PET-OMat-S (machine-learned potential) run on Ta2Nb2C3 (space group I4/mmm) finished: formation energy = -0.6 eV per atom
PBE+D3(BJ) run on Pt4S3Se3Te2 (space group Pm), +3% [100] uniaxial strain finished: longest distance from Te to its first shell of neighbours = 2.672 Å, mean transverse strain = -0.466 %
DFT (PBE) run on Ga2TeS (space group R-3m) finished: density of states within about 0.2 eV of the Fermi level = 0.459 states/eV per atom, mean Fermi velocity = 7.956 10⁵ m/s
PET-OMAD-S (machine-learned potential) run on cubic KSnI3 finished: volume = 45 Å³ per atom
PW91 run on WTe2, atomically thin sheet, uniaxial strain εyy = -0.8%, y in-plane and ⊥ shortest lattice vector finished: ionization energy = 4.8 eV
DFT (LDA) run on Li2HfO3 (space group C2/m), biaxially strained by +1% in the (001) plane finished: lattice constant a = 9.435 Å, lattice constant b = 4.165 Å, lattice constant c = 3.139 Å, density = 6.473 g/cm³, mean distance to the nearest neighbour = 1.963 Å, shortest distance from O to its first shell of neighbours = 1.908 Å; vs measured: unstrained Li2HfO3 (Cc): density = 6.54 g/cm³ (directly measured, not X-ray density)
SCAN run on VTa2NbN4 (space group P3m1) finished: density of states within about 0.2 eV of the Fermi level = 0.318 states/eV per atom
DFT (PBE) run on InGaAlAs3 (space group Cm) finished: density = 4.741 g/cm³, mean distance to the nearest neighbour = 2.511 Å, lattice constant a = 13.79 Å, lattice constant b = 4.157 Å, lattice constant c = 5.893 Å, β of the conventional cell = 115.3 °
PET-MAD-S 1.6 (machine-learned potential) run on MgTi11Si8 (space group P4/m) finished: lowest optical phonon at the zone centre (negative if imaginary) = 118.4 cm⁻¹
GW (G0W0 from PBE) run on Pb2ZnS3 (space group P3m1) finished: theoretical smallest direct gap = 2.117 eV
PET-OMat-S (machine-learned potential) run on Ti4Co5Ni (space group P4/mmm), under uniaxial strain of +2.4% in the [100] direction, other dimensions fixed finished: energy relative to the unstrained cell = 4.684 meV/atom, uniaxial stress, positive in tension = 4.861 GPa
rev-vdW-DF2 run on NaLiNb2O6 (space group R3), (0001)-plane biaxial strain: +3.6%, cell clamped out of plane (remark: doubtful) finished: hole mass (harmonic mean over directions) = 2.749 m_e
DFT (r2SCAN) run on Li8PbO6 (space group R-3), at 2.5 GPa finished: theoretical smallest direct gap = 3.383 eV
DFT (PBEsol) run on TiZrO4 (space group I41/a) finished: energy relative to the R-3m structure = -159.8 meV/atom
DFT (r2SCAN) run on Zr2Ti3N5 (space group I4/mmm) finished: volume = 11 Å³ per atom
DFT (PBE) run on 8H-ZnS, +1.5% [0001] uniaxial strain finished: lowest optical phonon at the zone centre (negative if imaginary) = 33.07 cm⁻¹, mean electronic relative permittivity = 5.947, long-wavelength refractive index (mean over directions) = 2.439; vs measured: unstrained ZnS (F-43m): refractive index = 2.2653 (at 2000 nm, minimum deviation in a prism); unstrained ZnS (phase not stated): electronic permittivity = 5.1 (from n squared)
SevenNet-l3i5 (machine-learned potential) run on W3Nb3Al2C4 (space group P3m1) (remark: without LO-TO splitting) finished: highest zone-center phonon = 633 cm⁻¹
hybrid DFT (HSE06) run on BaVS3 (space group P63/mmc) finished: magnetic moment = 0.2 μB per atom
DFT (PBEsol) run on Al8P3As5 (space group Pm), -2.4% [001] uniaxial strain finished: electron effective mass = 0.31 electron masses
DFT (LDA) run on cubic ZrO2 (space group Fm-3m) finished: bulk modulus = 283 GPa; vs measured: ZrO2 (cubic, Fm-3m): bulk modulus = 239 GPa (film, nanostructure, nanocrystalline, 5-10 nm grains, stabilizer-free, derived from indentation, nanoindentation)
DFT (PBEsol) run on SiGe (space group Cm), -2.4% uniaxial strain along [010] finished: longest distance from Ge to its first shell of neighbours = 2.456 Å, mean transverse strain = 0.499 %
PET-MAD-S 1.6+D3(BJ) (machine-learned potential) run on TiSnS4 (space group P-3m1), biaxially strained by +0.8% in the (0001) plane finished: volume = 21 Å³ per atom
DFT (PBE) run on rocksalt ScS (space group Fm-3m), biaxially strained by +1.5% in the (110) plane finished: density of states within about 0.2 eV of the Fermi level = 0.551 states/eV per atom, mean Fermi velocity = 6.920 10⁵ m/s, energy relative to the unstrained cell = 4.240 meV/atom, mean in-plane stress, positive in tension = 2.573 GPa
GFN1-xTB (tight binding) run on InB3N2As2 (space group R3m) finished: volume = 12 Å³ per atom